rhombohedral BiAlO3 (R3c) by DD-RSH-CAM with spin-orbit coupling → computed band-gap energy 4.24 eV
C<sub>6</sub>N<sub>4</sub>S<sub>2</sub>Cl<sub>2</sub> (P2<sub>1</sub>/c) by HSE → computed band-gap energy 1.68 eV
rock-salt GeSe (Fm-3m) by r²SCANh → computed band-gap energy 0.17 eV; vs observed: GeSe (Pnma): band gap 1.08 eV (indirect)
W<sub>8</sub>Sn<sub>5</sub>O<sub>22</sub> (P6<sub>3</sub>/m) by HSE → computed band-gap energy 2.37 eV
In<sub>2</sub>CuAsSe<sub>2</sub> (I-4m2) by HSE → computed band-gap energy 0.51 eV
Hf5NiAs3 (P63/mcm) by r²SCAN → computed band-gap energy 0.00 eV
AcMgTe (I4/mmm) by HSE → computed band-gap energy 0.00 eV
Al<sub>24</sub>InSc<sub>7</sub>N<sub>32</sub> (Cmm2) by r²SCANh → computed band-gap energy 4.13 eV
TbPd5Ge (P4/mmm) by r²SCAN (remark: 4f levels left out) → computed band-gap energy 0.00 eV
MgCd4O5 (I-4) by r²SCAN → computed band-gap energy 0.68 eV
K3AuGe4 (Pmmn) by HSE → computed band-gap energy 1.19 eV
Ag2BeGeSe4 (I-4) by r²SCAN+rVV10 → computed band-gap energy 1.11 eV
ZnNdAsO (R-3m) by HSE (remark: 4f levels left out) → computed band-gap energy 1.60 eV; vs observed: ZnNdAsO (P4/nmm): optical gap 1.9 eV (roughly, at an unstated temperature, by optical measurement)
VCa<sub>2</sub>O<sub>3</sub> (P-3m1) by HSE → computed band-gap energy 3.03 eV
TiScAs (P4/nmm) by r²SCAN → computed band-gap energy 0.00 eV
AgCNO (Cmcm) by r²SCAN+rVV10 → computed band-gap energy 2.19 eV; vs observed: optical gap 4.0 eV (optical)
Tb<sub>3</sub>WO<sub>9</sub>B (P6<sub>3</sub>) by HSE (remark: 4f levels left out) → computed band-gap energy 4.88 eV
Ti<sub>2</sub>Si<sub>3</sub> (Fmmm) by r²SCAN → computed band-gap energy 0.00 eV
BiLuTe<sub>3</sub> (R3m) by HSE → computed band-gap energy 1.42 eV
10H-SiC (P3m1), start: r²SCAN by GW (G0W0 from r²SCAN) → computed band-gap energy 3.28 eV; vs observed: SiC (α, P63mc): band gap 3.1 eV (0 K)
Zn<sub>2</sub>SiO<sub>4</sub> (R-3) by r²SCANh → computed band-gap energy 4.48 eV; vs observed: band gap 5.4 eV (willemite)
ordered CdTe<sub>0.25</sub>Se<sub>0.75</sub> (I-42m) by r²SCAN+rVV10 → computed band-gap energy 1.00 eV
MgCa<sub>2</sub>AsN (P2<sub>1</sub>/m) by r²SCAN → computed band-gap energy 1.61 eV
AuSO4 (Pbca) by r²SCAN+rVV10 → computed band-gap energy 2.15 eV
vanadomalayaite (VCaSiO<sub>5</sub>) by HSE → computed band-gap energy 2.44 eV
ZrK<sub>2</sub>Si<sub>2</sub>O<sub>7</sub> (P2<sub>1</sub>/c) by HSE → computed band-gap energy 6.46 eV
In<sub>2</sub>Cd<sub>3</sub>Se<sub>6</sub> (R3) by HSE → computed band-gap energy 1.67 eV
PtTiO4 (Cmmm) by HSE → computed band-gap energy 1.33 eV
Cd<sub>2</sub>MgSe<sub>2</sub>S (Cmc2<sub>1</sub>) by DD-RSH-CAM with spin-orbit coupling → computed band-gap energy 3.08 eV
ReV<sub>7</sub>Ag<sub>8</sub>F<sub>48</sub> (R-3) by HSE → computed band-gap energy 1.28 eV
SnCs<sub>2</sub>Se<sub>3</sub> (C2/m) by HSE → computed band-gap energy 2.80 eV
W<sub>2</sub>B<sub>3</sub> (Cmcm) by r²SCAN → computed band-gap energy 0.00 eV